DFT results

formula, space group, method, E_f [eV atom⁻¹], observed
RbMnCrS2, I-4m2, r2SCAN meta-GGA, -0.81, -
LaNiZn, Pnma, DFT (PBE), -0.38, -
CoCrBaP₂, I4̄m2, r2SCAN meta-GGA, -0.86, -
TcReAlO₆, P4₂nm, r2SCAN meta-GGA, -2.13, -
Y₃PS₃, Pm3̄m, r2SCAN meta-GGA, -2.15, -
SrGeF₆, Pna2₁, r2SCAN meta-GGA, -3.31, -
alpha-Ta₂C, P3̄m1, DFT (PBE), -0.62, "formation enthalpy -200 kJ/mol, or -0.692 eV per atom (give or take 0.033, derived from data at 1,740 to 1,900 K, at 298 K, from equilibrium pressures of CO)"
FeGe2, I4/mcm, DFT (PBEsol), -0.15, -
Al₄TiZr₂Si₃, Cmmm, DFT (PBE), -0.52, -
Fe₃LaGe, P4/nmm, r2SCAN meta-GGA, -0.25, -
CoCaSi₂O₆ pyroxene, -, PBE+U, -2.84, -
Nb₅Zr₃Mg, I4mm, r2SCAN meta-GGA, 0.04, -
SnSbAsTe, P2₁/m, optB86b-vdW, -0.09, -
Mn2VO4, Imma, r2SCAN+U, -2.23, -
PtCaLiSb, F4̄3m, DFT (PBE), -0.55, -
CdCs₂Br₂Cl₂, P2₁/m, r2SCAN+rVV10, -1.80, -